Computed values

WC gives W2NbGe2Si4 (C2/m) a N(E) within ~0.2 eV of EF of 0.287 states/eV per atom.

r²SCAN gives YLuP4C4 (P4/m) a N(E) within ~0.2 eV of EF of 0.401 states/eV per atom.

AM05+SOC predicts that AuCuSn2 (P-3m1) has a N(E) within ~0.2 eV of EF of 0.323 states/eV per atom and a mean magnitude of the group velocity on the Fermi surface of 11.20 10⁵ m/s.

r²SCAN gives InH2F (P4/mmm) (uniaxial strain ε = -0.75% along [001]) a N(E) within ~0.2 eV of EF of 0.056 states/eV per atom, a ΔE vs. the undeformed cell of 0.749 meV per atom and an axial stress under uniaxial loading (tensile positive) of -1.845 GPa.

GGA-PBE gives Sr2SbVO6 (Pm) (uniaxial strain ε = -1% along [100]) a N(E) within ~0.2 eV of EF of 0.177 states/eV per atom, a DOS spin polarization near EF of 73.13 %, a highest spin moment of any atom of 0.637 Bohr magnetons, a ΔE vs. the undeformed cell of 0.468 meV per atom and an axial stress under uniaxial loading (tensile positive) of -0.771 GPa.

LDA predicts that NbW2Mo (Imm2) (+1.8% [001]/[100] shear strain) has a N(E) within ~0.2 eV of EF of 0.435 states/eV per atom.

LAK gives Zr4WC5 (R-3m) a N(E) within ~0.2 eV of EF of 0.200 states/eV per atom.

r²SCAN predicts that half-Heusler MgCuBi has a N(E) within ~0.2 eV of EF of 0.151 states/eV per atom and a mean magnitude of the group velocity on the Fermi surface of 7.631 10⁵ m/s.

LDA predicts that TiVSiGe (Pm) has a N(E) within ~0.2 eV of EF of 0.677 states/eV per atom and a mean magnitude of the group velocity on the Fermi surface of 3.293 10⁵ m/s.

GGA-PBE predicts that Pt2Pd2GeSi3 (Pm) (-2.25% uniaxial deformation along [010], cell otherwise fixed) has a N(E) within ~0.2 eV of EF of 0.276 states/eV per atom.

GGA-PBE predicts that Ti2NbN3 (P-3m1) (-1.5% biaxial strain in the (0001) plane, other dimensions held) has a N(E) within ~0.2 eV of EF of 0.441 states/eV per atom and a mean in-plane stress (negative in compression) of -10.54 GPa.

GGA-PBEsol gives NaYBi6 (P4/mmm) (P = 6 GPa) a N(E) within ~0.2 eV of EF of 0.444 states/eV per atom.

GGA-PBEsol predicts that Ti3MoCN3 (Amm2) (-1% (001) biaxial strain) has a N(E) within ~0.2 eV of EF of 0.334 states/eV per atom, a ΔE vs. the undeformed cell of 4.659 meV per atom and a mean in-plane stress (negative in compression) of -7.757 GPa.

r²SCAN gives SrMn2As2 (P-3m1) (+1% biaxial strain in the (0001) plane) (remark: not the ground state) a N(E) within ~0.2 eV of EF of 0.914 states/eV per atom, a DOS spin polarization near EF of -44.11 % and a highest spin moment of any atom of 3.310 Bohr magnetons. Experiment gives unstrained SrMn2As2 (trigonal CaAl2Si2-type, P-3m1) an ordered moment of 3.6 μB (for Mn, neutron diffraction).

r²SCAN gives Hf2Ti3SiCN3 (Imm2) (P = 6 GPa) a N(E) within ~0.2 eV of EF of 0.380 states/eV per atom.

PBE+D3(BJ) predicts that Ga4As3Bi (Pmm2) (+1.5% (001) biaxial strain) has a N(E) within ~0.2 eV of EF of 0.014 states/eV per atom.

AM05 gives Ge a N(E) within ~0.2 eV of EF of 0.015 states/eV per atom.

r2SCAN+rVV10 predicts that EuFe2PAs (I4mm) (uniaxial strain ε = -0.8% along [100]) (remark: doubtful) has a N(E) within ~0.2 eV of EF of 0.835 states/eV per atom and a DOS spin polarization near EF of 27.59 %.

GGA-PBEsol predicts that Ag2CuIn (I-4m2) (on the lattice of Ag2CuAl) has a N(E) within ~0.2 eV of EF of 0.291 states/eV per atom and a mean magnitude of the group velocity on the Fermi surface of 11.35 10⁵ m/s.

GGA-PBEsol gives RhNiAl2 (P4/mmm) (uniaxial strain ε = +1.2% along [001]) a N(E) within ~0.2 eV of EF of 0.412 states/eV per atom, a mean magnitude of the group velocity on the Fermi surface of 4.724 10⁵ m/s, a ΔE vs. the undeformed cell of 0.574 meV per atom and an axial stress under uniaxial loading (tensile positive) of 1.358 GPa.

PBE+D3(BJ) gives WReSe4 (P-6m2) (P = 3 GPa) a N(E) within ~0.2 eV of EF of 0.509 states/eV per atom.

rSCAN predicts that Sc2PBr (P4/mmm) (P = 8 GPa) has a N(E) within ~0.2 eV of EF of 1.086 states/eV per atom and a mean magnitude of the group velocity on the Fermi surface of 2.855 10⁵ m/s.

TPSS predicts that TiWSi4 (Amm2) has a N(E) within ~0.2 eV of EF of 0.520 states/eV per atom.

GGA-PBEsol gives PtAg3 (P2/m) (constrained to the PtCu3 lattice) a N(E) within ~0.2 eV of EF of 0.284 states/eV per atom and a mean magnitude of the group velocity on the Fermi surface of 8.958 10⁵ m/s.